Simulation summary

[SevenNet-0 (machine-learned potential)] TiZrSr2O6 (space group P4/mmm): volume = 13.6 Å3/atom
[MACE-MPA-0 (machine-learned potential)] Ta2O4Te (space group C2/m), pressurized to 6 GPa: volume = 16.6 Å3/atom
[PET-OMat-S (machine-learned potential)] rhombohedral barium titanium oxide, -1% (0001) biaxial strain: volume = 13.3 Å3/atom [experiment: unstrained BaTiO3 (R3m): volume = 12.84 Å³/atom (diffraction)]
[PBEsol] ZrTi2CrC4 (space group C2/m), -1% biaxial strain in the (001) plane: volume = 10.1 Å3/atom
[WC] RuCoZr2Si8 (space group P2/m), at 2.5 GPa: volume = 15.8 Å3/atom
[PBEsol] AgNiY2Mg (space group Cmmm), +4.5% (100) biaxial strain: volume = 22.6 Å3/atom
[PBE] Au3PdCu4Sn4 (space group Amm2), -0.75% uniaxial strain along [100]: volume = 18.3 Å3/atom
[GFN1-xTB (tight binding)] ordered AlP0.5As0.5 (space group R3m), +4.5% (0001) biaxial strain: volume = 22.9 Å3/atom
[PBE] Cu3Fe (space group Fm-3m): volume = 12.2 Å3/atom
[optB88-vdW] SnTaS2Se2 (space group P3m1): volume = 23.3 Å3/atom
[PBEsol] TlYO3 (space group R32): volume = 14.5 Å3/atom
[PBEsol] Al9Nb3Ti4 (space group P4/mmm), -3% (001) biaxial strain: volume = 15.4 Å3/atom
[PET-OMat-S (machine-learned potential)] NbCuCs2Se4 (space group Fddd), uniaxial [001] strain of +4.5%: volume = 36.5 Å3/atom [experiment: unstrained NbCuCs2Se4 (Fddd): volume = 33.39 Å³/atom (293 K, diffraction)]
[optB88-vdW] HfSSe (space group P3m1), P3m1-type order, 50% pairs of dissimilar atoms: volume = 23.6 Å3/atom
[PBE] hafnium(III) nitride (space group P63/mmc): volume = 11.8 Å3/atom [experiment: HfN (Fm-3m): volume = 11.53 Å³/atom (diffraction)]
[LDA] ScInO3 (space group R3c): volume = 11.9 Å3/atom
[GFN1-xTB (tight binding)] ordered W0.75Mo0.25Se2 (space group Pmm2), +1% (010) biaxial strain: volume = 19.4 Å3/atom
[Stillinger-Weber (force field)] Zn5S2Te3 (space group R3m), -0.75% uniaxial strain along [1-100]: volume = 24.9 Å3/atom
[PBEsol] Mg4Zn3O7 (space group Cm), +1.5% uniaxial strain along [001]: volume = 9.6 Å3/atom
[SevenNet-l3i5 (machine-learned potential)] marcasite-type iron diselenide (space group Pnnm): volume = 16.7 Å3/atom [experiment: volume = 16.61 Å³/atom (diffraction)]
[PET-OMat-S (machine-learned potential)] MnTiSr2O6 (space group P4/mmm) (remark: not the ground state): volume = 12.0 Å3/atom
[PET-OMAD-S (machine-learned potential)] GaAlAsBi (space group R3m), -0.5% biaxial strain in the (11-20) plane: volume = 27.1 Å3/atom
[optB88-vdW] WTaS4 (space group P-6m2), -1% (0001) biaxial strain: volume = 18.8 Å3/atom
[PET-OMat-S (machine-learned potential)] Ni3PtGe4 (space group Pm), -1% (100) biaxial strain: volume = 14.4 Å3/atom